| formula | symmetry | system | theory | remark | mean atomic volume [Å³/atom] | lab value |
|---|---|---|---|---|---|---|
| Ta2Nb4C3 | P-3m1 | - | PET-OMAD-S (machine-learned potential) | - | 13.8 | - |
| orthorhombic Sc$_3$Bi$_2$Se (scandium bismuth selenide) | Immm | - | optB88-vdW | - | 25.1 | - |
| orthorhombic V$_5$Ge (vanadium germanide) | Cmmm | at p = 10 GPa | r2SCAN+D3(BJ)-ATM | - | 12.6 | - |
| chalcopyrite CdSiAs$_2$ | I$\bar{4}$2d | biaxially strained by +2% in the (100) plane | HSE | - | 24.5 | - |
| monoclinic ordered AlSb$_{0.6}$As$_{0.4}$ | Cm | biaxially strained by +1.5% in the (001) plane | GGA-PBEsol | - | 26.9 | - |
| orthorhombic LaLuCo$_2$Si$_2$ (lanthanum lutetium cobalt silicide) | Imma | +2.4% [100] uniaxial strain | PET-OMat-S (machine-learned potential) | doubtful: it relaxed to a cell whose proportions differ from the given one's by over 8% | 18.3 | - |
| Mg4IrRhGe2 | P-6m2 | - | GGA-PBEsol | - | 17.1 | - |
| rhombohedral CaZn$_3$SeTe$_3$ | R3m | at p = 4 GPa | GGA-PBEsol | - | 27.4 | - |
| monoclinic Ag$_2$CaSiSSe$_3$ | Cm | - | PET-OMat-S (machine-learned potential) | - | 26.1 | - |
| monoclinic RbKAuAs (rubidium potassium gold arsenide) | P2$_1$/m | biaxially strained by -2.25% in the (010) plane | MACE-MPA-0 (machine-learned potential) | - | 31.7 | - |
| tetragonal ZnGa$_2$Te$_4$ (zinc gallium telluride) | P$\bar{4}$2m | - | LDA | - | 28.7 | - |
| L10 TiAl | - | - | PET-OMAD-S (machine-learned potential) | - | 15.8 | - |
| chalcopyrite AgAlSe2 | I-42d | - | rMS-RPBEl | - | 25.1 | volume 23.83 Å³/atom (diffraction) |
| TaCrC | P3m1 | -0.75% biaxial strain in the (11-20) plane | GGA-PBEsol | - | 11.5 | - |
| monoclinic GeSeTe | C2/m | - | rev-vdW-DF2 | - | 27.2 | - |
| LuScTe | P4/nmm | - | r²SCAN | - | 23.9 | - |
| tetragonal CuNb$_2$Sb$_3$ (copper niobium antimonide) | P$\bar{4}$m2 | +1.5% [001] uniaxial strain | PET-MAD-S 1.6 (machine-learned potential) | - | 20.1 | - |
| Ar | Pm-3n | - | vdW-DF2 | - | 36.2 | - |
| NbO | Pm-3m | at 10 GPa | PET-OMAD-S (machine-learned potential) | - | 11.8 | NbO (Pm-3m) at ambient pressure: volume 12.44 Å³/atom (diffraction) |
| cubic Pb$_7$SnS$_8$ (lead tin sulfide) | Fm$\bar{3}$m | - | r2SCAN+rVV10+SOC | - | 25.8 | - |
| L12 FePd$_3$ | Pm$\bar{3}$m | at p = 2.5 GPa | MEAM (force field) | - | 14.0 | - |
| trigonal MgCdZnO$_3$ (magnesium cadmium zinc oxide) | P3m1 | at p = 15 GPa | PBEsol+D3 | - | 11.9 | - |
| tetragonal InAl$_2$PAs$_2$ | I$\bar{4}$m2 | at p = 1 GPa | GGA-PBEsol | - | 23.3 | - |
| trigonal PbSi$_5$C$_4$Ge$_2$ | P3m1 | - | r²SCAN | - | 14.8 | - |